Simulation summary

AgCd2GaO4 (space group P2/m) by MACE-MPA-0 (machine-learned potential) -> volume per atom 13.0 Å³/atom
monoclinic PbAg2O2 (space group C2/c, no. 15), +3% equibiaxial strain in (001) by vdW-DF-cx -> volume per atom 17.3 Å³/atom; vs measured: unstrained PbAg2O2 (C2/c): volume 17.34 Å³/atom (diffraction)
K2CoTiO4 (space group Pmm2) by DFT-PBEsol -> volume per atom 11.9 Å³/atom
Föppl-structure LiO by PET-OMAD-S+D3(BJ) (machine-learned potential) -> volume per atom 7.6 Å³/atom; vs measured: volume 8.47 Å³/atom (diffraction)
monoclinic Mg4Sb2BrCl (space group P2/m, no. 10) by PET-OMat-S (machine-learned potential) (remark: doubtful: the cells may differ in a second way, such as a distortion that only some of them made, so their differences needn't come from the stated change) -> volume per atom 32.2 Å³/atom
half-Heusler SnCuMg by DFT-PBE -> volume per atom 20.4 Å³/atom; vs measured: volume 20.09 Å³/atom (diffraction)
trigonal MoW2VSe8 (space group P3m1, no. 156) by PBE+D3(BJ) -> volume per atom 19.7 Å³/atom
cubic SnSi2 (space group Fm-3m, no. 225) by LAK -> volume per atom 23.3 Å³/atom
CsCl-type PdHf by MACE-MPA-0 (machine-learned potential) -> volume per atom 18.4 Å³/atom
monoclinic GeSiAs2O (space group Cc, no. 9) by PET-MAD-S 1.6 (machine-learned potential) -> volume per atom 20.8 Å³/atom
PtNiAl3 (space group P3m1), +3% biaxial strain in the (0001) plane by DFT-PBE -> volume per atom 15.9 Å³/atom
tetragonal MnAuSb (space group I-4m2, no. 119) by LAK -> volume per atom 23.2 Å³/atom; vs measured: MnAuSb (F-43m): volume 21.58 Å³/atom (diffraction)
hexagonal InLiPCl (space group P-6m2, no. 187) by SevenNet-0 (machine-learned potential) -> volume per atom 27.7 Å³/atom
rhombohedral NiCo2RuSi8 (space group R3m, no. 160), +0.75% equibiaxial strain in (0001) by DFT-PBE -> volume per atom 13.6 Å³/atom
orthorhombic ZrSiO4 (space group Cmmm, no. 65) by BLYP -> volume per atom 10.8 Å³/atom; vs measured: ZrSiO4 (I41/amd): volume 10.95 Å³/atom (diffraction)
tetragonal Sc2AsPO8 (space group I-4m2, no. 119), uniaxial [100] strain of +2% by DFT-PBE -> volume per atom 11.6 Å³/atom